Calculated properties

When cesium calcium iodide (#63) (on the lattice of CsPbI3) is calculated with HSE06, the theoretical lowest direct band-gap energy E_dir is 4.617 eV.
When Mg4Sn3S7 (Imm2) (at 1.5 GPa) is calculated with HSE06, the theoretical lowest direct band-gap energy E_dir is 1.061 eV.
As measured, unstrained CuGaO2 (Pna21) has a band gap of 1.47 eV (powder, diffuse reflectance absorption edge). We ran PBEsol on wurtzite-derived β-copper gallium oxide (-0.8% biaxial strain in the (010) plane) (remark: doubtful: the gap is so narrow that the bands may be crossed or inverted) and found that its theoretical lowest direct band-gap energy E_dir is 0.135 eV.
We ran PBEsol on Ga₄B₃P₇ (#44) (on the lattice of Al4B3P7) and found that its theoretical lowest direct band-gap energy E_dir is 0.738 eV.
We ran HSE06 on Mg₆GeO₈ (#225) (+0.8% biaxial strain in the (001) plane) and found that its theoretical lowest direct band-gap energy E_dir is 6.148 eV, its orientationally averaged effective hole mass (harmonic average) is 1.220 m₀, its total energy per atom referenced to zero strain is 1.035 meV/atom and its mean in-plane normal stress in the tension-positive convention is 2.321 GPa.
We ran HSE06+D3 on C14H10N4O4 (P-1) (at 0.5 GPa) and found that its theoretical lowest direct band-gap energy E_dir is 4.235 eV.
When PbMg₂Se₃ (#11) is calculated with M06-SX, the theoretical lowest direct band-gap energy E_dir is 2.519 eV.
When BaCa4Te3Se2 (Cm) is calculated with HSE06, the theoretical lowest direct band-gap energy E_dir is 2.817 eV and the orientationally averaged effective hole mass (harmonic average) is 0.394 m₀.
We ran HSE06 on Sr₂Ca₂PBiO (#107) and found that its theoretical lowest direct band-gap energy E_dir is 1.565 eV.
We ran GW (G0W0 from r²SCAN) on Pb₅Se₄Te (#160) and found that its theoretical lowest direct band-gap energy E_dir is 2.038 eV.
When C4H6I2N2Zn (Cmcm) (at 2 GPa) is calculated with PBEsol+D3(BJ), the theoretical lowest direct band-gap energy E_dir is 3.624 eV.
We ran LDA on Pb2MgSe3 (Immm) (+1% biaxial strain in the (001) plane) and found that its theoretical lowest direct band-gap energy E_dir is 0.954 eV.
When Cs3GaF6 (I4/mmm) is calculated with HSE06, the theoretical lowest direct band-gap energy E_dir is 7.797 eV and the median optical transition energy E_med is 15.43 eV.
We ran HSE06 on Cs₂CeI₆ (#164) and found that its theoretical lowest direct band-gap energy E_dir is 2.015 eV, its C11 is 15.93 GPa, its C12 is 5.78 GPa, its C13 is 0.48 GPa, its C33 is 4.79 GPa and its C44 is 0.03 GPa.
When Ga5Al3Se5S3 (P3m1) (at 3 GPa) is calculated with HSE12, the theoretical lowest direct band-gap energy E_dir is 2.701 eV.
When alpha-strontium metasilicate (#15) (+2.4% uniaxial strain along [010], other dimensions held) is calculated with HSE06, the theoretical lowest direct band-gap energy E_dir is 6.377 eV.